Sn2P2Te5 (P-3m1) | hybrid DFT (HSE06) (remark: doubtful) | calculated energy gap 0.18 eV
Na2Se5 (C2/m), constrained to the Na2Te5 lattice | TPSS | calculated energy gap 0.36 eV
Pt5GaP (P4/mmm) | DFT (PBEsol) | calculated energy gap 0.00 eV
CdHgZnSe3 (Pmm2) | PBEsol0 | calculated energy gap 1.48 eV
In3Ga2As2Sb3 (R3m) | AM05 | calculated energy gap 0.00 eV
ScTiMo4 (F-43m) | optB88-vdW | calculated energy gap 0.00 eV
wolframite-type GaTaO4, under uniaxial strain of -1% in the [100] direction | DD-RSH-CAM | calculated energy gap 6.37 eV; vs observed: unstrained GaTaO4 (P2/c): band gap 4.61 eV (powder, diffuse reflectance)
Rb3TeH (Pm-3m), on the lattice of K3TeH | rSCAN | calculated energy gap 3.27 eV
LuAlO3 (R32) | DD-PBE0 | calculated energy gap 6.97 eV
3R-InSe, at 3 GPa | evGW0@r2SCAN | calculated energy gap 1.43 eV; vs observed: InSe (R3m) at ambient pressure: band gap 1.35 eV (at an unstated temperature, from exciton peaks in transmission)
Ga2Al4P3Sb3 (P3m1) | DFT (PBEsol) | calculated energy gap 0.00 eV
Cu2CdGeSe2S2 (P1) | r2SCANh | calculated energy gap 1.19 eV
AlSe (R-3m) | GW (G₀W₀@r2SCAN) | calculated energy gap 2.50 eV
CaCo2SiGe (I4mm) | hybrid DFT (HSE06) | calculated energy gap 0.00 eV
HfNiAg (I4mm) | DFT (PBEsol) | calculated energy gap 0.00 eV
NaMnSb (P4/nmm), under uniaxial strain of -0.5% in the [100] direction | hybrid DFT (HSE06) | calculated energy gap 1.70 eV
h-BN, under uniaxial strain of -1.5% in the [1-100] direction | hybrid DFT (HSE06) | calculated energy gap 5.51 eV; vs observed: unstrained BN (hexagonal, P63/mmc): band gap 6.4 eV (approximate)
AlB2P3 (P3m1) | PBE0-1/3 | calculated energy gap 2.04 eV
Sn2GeSi2 (R-3m) | mBEEF | calculated energy gap 0.00 eV
B2PAs (P-4m2), at 16 GPa | AM05 | calculated energy gap 0.81 eV
MgGeP2 (I-42d), +2.25% shear strain between [100] and [001] | LC-ωPBE+SOC | calculated energy gap 6.28 eV; vs observed: unstrained MgGeP2 (sphalerite, F-43m): band gap 2.0 eV
RbNaGa2Si2 (P4mm), constrained to the RbNaAl2Si2 lattice | DFT (r2SCAN) | calculated energy gap 0.00 eV
Li2MgSnSe4 (I-4) | rMGGAC (remark: doubtful: the run may have ended in a false, metastable or unconverged electronic or spin state) | calculated energy gap 2.84 eV; vs observed: Li2MgSnSe4 (orthorhombic): band gap 2.62 eV
Mg2STe (P3m1), at 1 GPa | PBE0 | calculated energy gap 3.07 eV
TiSi2C3 (P3m1) | hybrid DFT (HSE06) | calculated energy gap 1.96 eV
InGaPAs (Pmm2), -2.4% uniaxial strain along [001] | MN15 | calculated energy gap 2.46 eV
Cd2OS (I-42d) | hybrid DFT (HSE06) | calculated energy gap 1.32 eV
Y2CuZnAs2O2 (P-4m2), (110) biaxial strain, ε = +2.4% | DFT (LDA) | calculated energy gap 0.00 eV
Y2O2ClBr (P4mm) | hybrid DFT (HSE06) (remark: doubtful: it relaxed to a cell whose proportions differ from the given one's by over 8%) | calculated energy gap 6.15 eV
Mg6AlGe (P4/mmm) | OFR2 | calculated energy gap 0.00 eV
WMnFeAl (F-43m), (001) biaxial strain, ε = +1% | hybrid DFT (HSE06) (remark: doubtful) | calculated energy gap 0.25 eV
BaMgAu2Zn (F222) | rVV10 | calculated energy gap 0.00 eV